First-principles data

We ran B3PW91 on CrGaV₂O₈ (space group #12) and found that its calculated band gap E_g is 4.07 eV. When Mg2Zn2STe2Se (space group Pm) is calculated with DD-r²SCANH+SOC, the calculated band gap E_g is 2.60 eV. We ran r²SCAN on TiCoPtAl (space group #119) and found that its ΔH_f is -0.78 eV atom⁻¹. When delafossite PdCoO2 (space group R-3m) (+2.4% biaxial strain in the (0001) plane) is calculated with r²SCAN (remark: without LO-TO splitting), the ω_max(Γ) is 701 cm-1. Measurements on unstrained PdCoO2 (delafossite, R-3m) find a highest zone-centre phonon of 730 cm⁻¹ (single crystal). When MnAl₂S₂Se₂ (space group #1) is calculated with SevenNet-l3i5 (machine-learned potential), the lowest optical phonon frequency at Γ (imaginary shown as negative) is 85.76 cm-1. When SrHOI (space group P63mc) (-3% biaxial strain in the (0001) plane) is calculated with MACE-MPA-0 (machine-learned potential), the V/N is 22.5 Å³ per atom. When NiSn₄ (space group #139) (-1.2% (001) biaxial strain) is calculated with PBEsol, the calculated band gap E_g is 0.00 eV. When H₂Hg₂O₃ (space group #164) (same cell size and shape as H₂Cd₂O₃) is calculated with PBEsol+D3(BJ), the density of states within about 0.2 eV of the Fermi energy is 0.247 states/eV per atom. We ran PET-OMat-S (machine-learned potential) on Zr₂Si (space group #140) (-1.6% (001) biaxial strain) (remark: without LO-TO splitting) and found that its ω_max(Γ) is 343 cm-1. We ran r²SCAN+D3(BJ) on KS (space group #194) and found that its static relative permittivity is 6.0. We ran PBEsol on SnPtO4 (space group P2/m) (remark: without LO-TO splitting) and found that its ω_max(Γ) is 754 cm-1. We ran AM05 on HfPt₃B (space group #221) (same cell size and shape as HfRh₃B) (remark: without LO-TO splitting) and found that its ω_max(Γ) is 660 cm-1. When CaMgS₂ (space group #123) (+3.6% (001) biaxial strain, out-of-plane dimension fixed) is calculated with HSE06, the calculated band gap E_g is 2.90 eV. When NiNb₂O₆ (space group #12) is calculated with PBEsol (remark: doubtful), the average electron effective mass is 4.20 m_e. We ran rev-vdW-DF2 on SnTaS₃Se (space group #156) and found that its lowest optical phonon frequency at Γ (imaginary shown as negative) is 27.21 cm-1. We ran r²SCAN on B₃AsPSb (space group #8) (remark: doubtful) and found that its static relative permittivity is 10.2.